hexagonal GaTe, Be incorporated on the Ga sublattice (Be_Ga), 6.25% Be doping by LAK => calculated widest gap near the Fermi level 0.343 eV, calculated gap between filled and empty levels 0.000 eV [measured: GaTe (P63/mmc): smallest direct gap 1.45 eV (film, optical transmission)]